Task: estimate the DFT (r2SCAN) result for Pd4InGaAl4 [C2/m, No. 12] (-2% uniaxial strain along [001]).
Answer: unit-cell parameter a 12.72 angstrom, cell parameter along the b axis 4.333 angstrom, unit-cell edge length c 7.347 angstrom, ρ 7.189 g/cm³, average distance from each atom to its closest neighbor 2.518 angstrom and shortest Ga–neighbor distance in the first coordination shell 2.520 angstrom

Task: estimate the DFT (LDA) result for Ga4SnSb2Te [I-42m, No. 121] (at 2 GPa).
Answer: lowest zone-center optical phonon frequency (negative if imaginary) 46.15 cm^-1

Q: What does MACE-MPA-0 (machine-learned potential) give for rock-salt ZrC?
A: The volume per atom is 13.2 Å³ per atom.
When it is measured, the volume is 12.98 Å³/atom (298 K, diffraction).

Task: estimate the DFT (PBEsol) result for hexagonal LiO (+1% biaxial strain in the (11-20) plane).
Answer: energy difference ΔE with respect to the unstrained lattice 0.839 meV per atom and ⟨σ_∥⟩ (tension positive) 1.645 GPa

Task: estimate the CHGNet 0.3.0 (machine-learned potential) result for D022 VNi3 [I4/mmm, No. 139] (+0.8% uniaxial strain along [001]).
Answer: volume per atom 11.2 Å³ per atom
In the lab, unstrained VNi3 (I4/mmm) shows a volume of 11.31 Å³/atom (diffraction).

Q: What does DFT (PBEsol) give for Ta3W2Ru [P3m1, No. 156]?
A: The compression modulus is 267 GPa.

Task: estimate the DFT (PBEsol) result for Ba2PdO4 [Cmmm, No. 65].
Answer: E_f -1.69 eV atom⁻¹

Task: estimate the PET-MAD-S 1.6 (machine-learned potential) result for LuAgF4 [P4/mmm, No. 123].
Answer: E_f -3.32 eV atom⁻¹

Task: estimate the DFT (PBEsol) result for TaSbV2O10 [Amm2, No. 38].
Answer: E_f -2.12 eV atom⁻¹

Q: What does DFT (r2SCAN) give for Mg2CdS3 [Cc, No. 9]?
A: The lowest zone-center optical phonon frequency (negative if imaginary) is 55.58 cm^-1, the average ε_∞ is 4.245 and the long-wavelength index of refraction (isotropic average) is 2.060.

Q: What does DFT (r2SCAN) give for RbGeH2 [C2, No. 5]?
A: The unit-cell parameter a is 11.81 angstrom, the cell parameter along the b axis is 5.444 angstrom, the unit-cell edge length c is 8.119 angstrom, the ρ is 2.685 g/cm³, the average distance from each atom to its closest neighbor is 1.922 angstrom and the lattice angle β of the conventional cell is 130.6 °.

Q: What does DFT (r2SCAN) give for stannite Cu2CdSnS4 (+1.2% uniaxial strain along [100])?
A: The volume per atom is 21.2 Å³ per atom.

Q: What does optB88-vdW give for Cd3Hg2Zn3S8 [P3m1]?
A: The directionally averaged hole effective mass (harmonic mean) is 0.354 m_0.

Task: estimate the DFT (r2SCAN) result for K3TaSeTe3 [R3m, No. 160] (+2.4% uniaxial strain along [1-100]) (remark: without LO-TO splitting).
Answer: highest-frequency Γ mode without LO–TO splitting 281 cm^-1

Q: What does PET-OMat-S (machine-learned potential) give for FeSc3N [Pm-3m] (remark: without LO-TO splitting)?
A: The highest-frequency Γ mode without LO–TO splitting is 458 cm^-1.

Q: What does DFT (r2SCAN) give for Zr2TiVN4 [P3m1, No. 156]?
A: The bulk resistivity at room temperature is 93.7 uOhm cm.